Calculated properties

compound & space group & system & method & remark & top zone-centre optical mode [1/cm] & experiment \\
\hline
SnYCsCl$_{6}$ & P312 & - & PBEsol & without LO-TO splitting & 252 & - \\
BSe & P$\bar{3}$m1 & - & r2SCAN+rVV10 & without LO-TO splitting & 1041 & - \\
Zn$_{2}$Mg$_{3}$Se$_{2}$Te$_{3}$ & R3m & under biaxial strain of +3% in the (10$\bar{1}$0) plane, other dimensions fixed & r2SCAN & without LO-TO splitting & 295 & - \\
AuGeSb & P3m1 & lattice parameters set to AuGeAs values & PBEsol & without LO-TO splitting & 198 & - \\
Ga$_{2}$In$_{3}$As$_{4}$Sb & R3m & at a pressure of 1.5 GPa & optPBE-vdW & without LO-TO splitting & 247 & - \\
Pt7Al & Fm-3m & - & PBEsol & without LO-TO splitting & 214 & - \\
η-Sn$_{4}$Au & Ccce & -3% uniaxial deformation along [100] & PBEsol & without LO-TO splitting & 144 & - \\
AlGaSrS$_{4}$ & P4/nbm & - & r2SCAN & without LO-TO splitting & 488 & - \\
CaRbCO$_{3}$F & P$\bar{6}$m2 & lattice parameters set to RbSrCO$_{3}$F values & r2SCAN+D3(BJ) & without LO-TO splitting & 1447 & - \\
CdSe & R3m & - & r2SCAN & without LO-TO splitting & 190 & - \\
AsTe$_{2}$ & C2/m & - & PET-OMat-S (machine-learned potential) & without LO-TO splitting & 207 & - \\
ZnYScSSe₃ & P1, no. 1 & on the lattice of ZnScInSSe3 & r2SCAN & without LO-TO splitting & 345 & - \\
ordered RhCd$_{0.5}$Hg$_{1.5}$ & Cmmm & -3% uniaxial deformation along [010] & PET-OMat-S (machine-learned potential) & without LO-TO splitting & 155 & - \\
baddeleyite-type TiO$_{2}$ & - & +1.5% (001) biaxial strain & HSE06 & without LO-TO splitting & 803 & unstrained TiO2 (rutile, P42/mnm): highest zone-centre phonon 826 cm⁻¹ (Raman-active B2g mode) \\
NbTaGe & Fmmm & +2% uniaxial deformation along [001] & r2SCAN & without LO-TO splitting & 298 & - \\
Ga2Al2N3P & P3m1 & - & HSE06 & without LO-TO splitting & 755 & - \\
Sr5MgS6 & C2/m & +1.2% uniaxial strain along [010] & r2SCAN & without LO-TO splitting & 264 & - \\
Ag2NbAsO6 & P-1 & - & r2SCAN & without LO-TO splitting & 901 & - \\
Pt$_{3}$V & Pm$\bar{3}$m & +3% uniaxial deformation along [001] & HISS & without LO-TO splitting & 211 & - \\
rhombohedral TiBaO$_{3}$ & R3m & +2% (10$\bar{1}$0) biaxial strain & PBEsol & without LO-TO splitting & 541 & unstrained TiBaO3 (R3m): highest zone-centre phonon 522 cm⁻¹ (single crystal, Raman scattering) \\
Cs$_{2}$SbOF$_{5}$ & I4mm & - & SevenNet-l3i5 (machine-learned potential) & without LO-TO splitting & 774 & - \\
Al$_{4}$NiLaGe$_{2}$ & R$\bar{3}$m & -1% (0001) biaxial strain & PBEsol & without LO-TO splitting & 328 & - \\
Cr$_{4}$C$_{5}$ & I4/m & - & HSE06 & without LO-TO splitting & 703 & - \\
MgCu2SnTeSe3 & Cm & - & PBEsol & without LO-TO splitting & 286 & - \\